Calculated properties

Crystal & Space group & System & measured & Functional & Remark & Result \\
\hline
A15 Cr3Ge & - & uniaxial [111] strain of -0.5% & unstrained Cr3Ge (A15, Pm-3n): band gap 0 eV (a metal, no gap) & r2SCAN & - & theoretical band gap 0.00 eV \\
orthorhombic SnPtS2Te2 & Imm2 & uniaxial [010] strain of -1% & - & r2SCAN & - & largest Sn–ligand distance in the first coordination shell 2.904 Å; average lateral strain 0.256 % \\
cubic SrSiCl6 & Fm-3m & - & - & HSE06 & - & E_form -1.54 eV atom⁻¹ \\
monoclinic Au2HgSiS3Se & Cm & in the unit cell of Ag2HgSiS3Se & - & BEEF-vdW & doubtful: the gap is so narrow that the bands may be inverted & reciprocal of the direction-averaged inverse hole effective mass 0.461 m_0 \\
BaCaPb & P4/nmm & - & - & HSE06 & - & theoretical band gap 0.61 eV \\
monoclinic Li2GaMnSe4 & P2/m & ferromagnetic (001) sheets with alternating magnetization & - & N12 & - & theoretical band gap 0.00 eV \\
Sc3IrZn2 & I4/mmm & +2% biaxial strain in the (001) plane & - & PBEsol & - & average volume per atom 17.6 A^3/atom \\
monoclinic PdAuAg2Sn6 & P2 & uniaxial [100] strain of -1.6% & - & PBEsol & - & average volume per atom 22.7 A^3/atom \\
orthorhombic TaWCo6 & Pmm2 & +2% biaxial (001) strain at constant perpendicular cell length & - & PBEsol & - & mean nearest-neighbour (NN) spacing 2.502 Å; shortest W–neighbor distance in the first coordination shell 2.542 Å; largest W–ligand distance in the first coordination shell 2.596 Å \\
AlS & Pnnm & - & - & PBEsol & - & mass per unit volume 2.171 g/cm³; mean nearest-neighbour (NN) spacing 2.298 Å; lattice constant a 5.380 Å; lattice parameter b 9.328 Å; unit cell dimension c 3.599 Å; mean bond length between the Al site and its 4 nearest neighbours 2.376 Å \\
orthorhombic AgGaSe2 & Pmn21 & - & AgGaSe2 (I-42d): band gap 1.7 eV (optical absorption edge) & HSE06 & - & theoretical band gap 0.00 eV \\
InHf3Bi5 & P6/mmm & - & - & r2SCAN & doubtful & density of states within about 0.2 eV of the Fermi energy 0.628 states/eV per atom \\
tetragonal CaNi2Sb2 & P4/nmm & - & - & PET-OMat-S (machine-learned potential) & - & ΔE relative to I4/mmm -33.57 meV atom⁻¹ \\
WPd & P4/nmm & - & - & MS-PBEl & - & density of states within about 0.2 eV of the Fermi energy 1.058 states/eV per atom; average Fermi velocity 2.597 10⁵ m/s \\
InGeSb & R3m & - & - & PET-OMat-S (machine-learned potential) & - & min. optical phonon freq. at Γ (imag. as negative) 40.47 cm^-1 \\
monoclinic Ag2Sb2MnSe6 & C2/m & - & - & PBEsol & - & longitudinal acoustic velocity (polycrystalline average) 3.525 km/s; S-wave velocity of the polycrystalline material 1.778 km/s; Debye temperature derived from elastic moduli 209.5 K \\
Ba2SrCaSe3S & P1 & - & - & SevenNet-l3i5 (machine-learned potential) & - & Voigt–Reuss–Hill shear modulus 20.08 GPa; Young's modulus E in the Hill approximation 51.57 GPa; frequency of the highest optical mode at Γ in the computed cell 188.1 cm^-1; relative energy vs. Pm ordering 2.617 meV atom⁻¹; Poisson's ratio (Voigt–Reuss–Hill average) 0.284; longitudinal acoustic velocity (polycrystalline average) 3.920 km/s \\
rhombohedral BaLi4Bi2 & R-3m & - & - & SCAN+rVV10 & - & theoretical band gap 0.59 eV \\
monoclinic ordered CdSnAs0.5Sb1.5 & C2 & - & - & PET-MAD-S 1.6 (machine-learned potential) & - & bulk modulus B0 44 GPa \\
orthorhombic NbV2Si & Ama2 & +1% equibiaxial strain in (100) & - & PBEsol & - & average volume per atom 14.0 A^3/atom \\
trigonal RbCuGeF6 & P312 & - & - & LDA & - & CBM effective mass 0.69 m_0 \\
tetragonal Bi2O2Te & I4/mmm & - & - & HSE06 & doubtful & theoretical band gap 0.39 eV \\
rhombohedral CdLa2MnO6 & R-3 & - & - & r²SCAN+rVV10 & doubtful & reciprocal of the direction-averaged inverse hole effective mass 2.920 m_0 \\
cubic IrPd7 & Fm-3m & - & - & RPA@r²SCAN & doubtful: it includes the strain energy of another functional's geometry & E_form 0.05 eV atom⁻¹ \\